First-principles data

Q: What does PBEsol give for PdNiCuIn in P-1?
A: The calculated energy gap is 0.00 eV.

Q: What does r²SCAN give for KNaMg2Sn4O10F2 in C2/m?
A: The softest optical mode frequency at q = 0 (negative if unstable) is 36.77 cm^-1.

Task: estimate the r²SCAN result for Sc2Se2Te in Immm.
Answer: transverse wave speed c_T in a polycrystalline solid 2.581 km/s and Debye characteristic temperature from elastic data 283.3 K

Q: What does PBEsol give for LaAgZnGa2 in I-4m2?
A: The density of states within about 0.2 eV of the Fermi energy is 0.380 states/eV per atom, the isotropic shear modulus μ (Hill approximation) is 45.60 GPa, the isotropic Young's modulus in the Voigt–Reuss–Hill (VRH) scheme is 116.2 GPa, the second-order elastic constant C11 is 149.8 GPa, the second-order elastic constant C12 is 37.12 GPa and the second-order elastic constant C13 is 67.27 GPa.

Q: What does r²SCAN give for B2CS in I-42d?
A: The softest optical mode frequency at q = 0 (negative if unstable) is 403.8 cm^-1, the relative permittivity ε_r (electronic contribution, averaged over directions) is 7.433 and the orientationally averaged refractive index in the long-wavelength limit is 2.726.

Task: estimate the PET-OMat-S+D3(BJ) (machine-learned potential) result for AgCd2InSe2S2 in Fmm2.
Answer: atomic volume 26.4 A^3/atom

Task: estimate the r2SCAN+rVV10 result for Mg9InGa2 in P4/mmm.
Answer: calculated energy gap 0.00 eV

Q: What does PBEsol give for Au4Sc in I4/m?
A: The density of states within about 0.2 eV of the Fermi energy is 0.267 states/eV per atom, the polarization-averaged intraband plasma energy is 4.619 eV, the Drude plasma frequency for light polarized in the basal plane is 4.613 eV, the free-carrier plasma energy in the c direction is 4.631 eV, the bulk resistivity × MFP, directional mean is 16.64 10⁻¹⁶ Ω m² and the ρλ perpendicular to the c-axis is 16.85 10⁻¹⁶ Ω m².

Q: What does vdW-DF give for CdIn2PbCl6 in R3?
A: The orientationally averaged effective hole mass (harmonic average) is 3.709 m₀.

Q: What does PBEsol give for Sn2Ge3C in Cm?
A: The softest optical mode frequency at q = 0 (negative if unstable) is 54.75 cm^-1.

Task: estimate the HSE06 result for Sr2SeH2 in I4/mmm (+4.5% shear strain between [110] and [001]).
Answer: calculated minimum direct band gap 3.280 eV

Q: What does HSE06 give for Mg2C in Fm-3m (+3% biaxial strain in the (001) plane, other dimensions held)?
A: The softest optical mode frequency at q = 0 (negative if unstable) is 341.6 cm^-1.

Q: What does r²SCAN give for La4Pt2Si5Ge in Fmm2?
A: The atomic volume is 22.2 A^3/atom.

Task: estimate the PBEsol result for Ni3PdIn4 in Im-3m (remark: doubtful).
Answer: density of states within about 0.2 eV of the Fermi energy 0.406 states/eV per atom

Q: What does HSE06 give for LiFeI4 in I-4 (remark: not the ground state)?
A: The calculated energy gap is 2.34 eV.

Task: estimate the GAM result for Y3RhAl3Ge2 in P-62m.
Answer: density of states within about 0.2 eV of the Fermi energy 0.372 states/eV per atom

Task: estimate the r2SCAN-L result for Ti6O in P-31m.
Answer: atomic volume 15.2 A^3/atom
As measured, Ti6O (P-31m) has a volume of 15.43 Å³/atom (diffraction).

Q: What does PET-OMat-S (machine-learned potential) give for tetragonal barium metatitanate in P4mm (-0.8% biaxial strain in the (110) plane)?
A: The atomic volume is 13.4 A^3/atom.
Measurements on unstrained BaTiO3 (P4mm) find a volume of 12.86 Å³/atom (diffraction).

Task: estimate the r²SCAN result for Na2AcYTe3S in Pm.
Answer: mean bond length at the S site for 6-fold coordination 3.235 Å and mean bond length at the Te site for 6-fold coordination 3.214 Å

Q: What does HSE06 give for Ba2SrIn2P4 in C2/m?
A: The highest Γ-point phonon frequency of the simulation cell is 316.1 cm^-1.

Task: estimate the PBEsol result for CsCaLaI6 in P312.
Answer: second-order elastic constant C33 4.46 GPa, second-order elastic constant C44 3.64 GPa, polycrystalline Poisson's ratio ν (Hill average) 0.334, speed of sound (longitudinal, polycrystalline) 1.592 km/s, transverse wave speed c_T in a polycrystalline solid 0.795 km/s and Debye characteristic temperature from elastic data 71.29 K

Q: What does PBEsol give for Ti2MoCr in Fm-3m (remark: not the ground state)?
A: The K_0 is 148 GPa.

Q: What does r²SCAN give for CuS (copper(II) sulphide) in P63mc (+2.4% biaxial strain in the (0001) plane, other dimensions held) (remark: without LO-TO splitting)?
A: The highest-frequency Γ mode without LO–TO splitting is 306 cm^-1.
Experimentally, CuS (hexagonal covellite, P63/mmc) has a highest zone-centre phonon of 471 cm⁻¹ (film, Raman spectroscopy).

Q: What does r2SCAN+SOC give for Sr2ZnCd3Al2Si2 in C2?
A: The density of states within about 0.2 eV of the Fermi energy is 0.239 states/eV per atom.